First-principles data

cubic TiBaO₃ by PET-MAD-S 1.6 (machine-learned potential) → mean atomic volume 12.7 Å³ per atom [experiment: volume = 12.86 Å³/atom (diffraction)]